DFT results

We ran PET-MAD-S 1.6+D3(BJ) (machine-learned potential) on cassiterite (SnO2) and found that its volume is 12 Å³/atom. When it is measured, the volume is 11.92 Å³/atom (diffraction).

When SrZnO2 (No. 166) (under 12 GPa) is calculated with HSE, the change in volume is -14.29 %.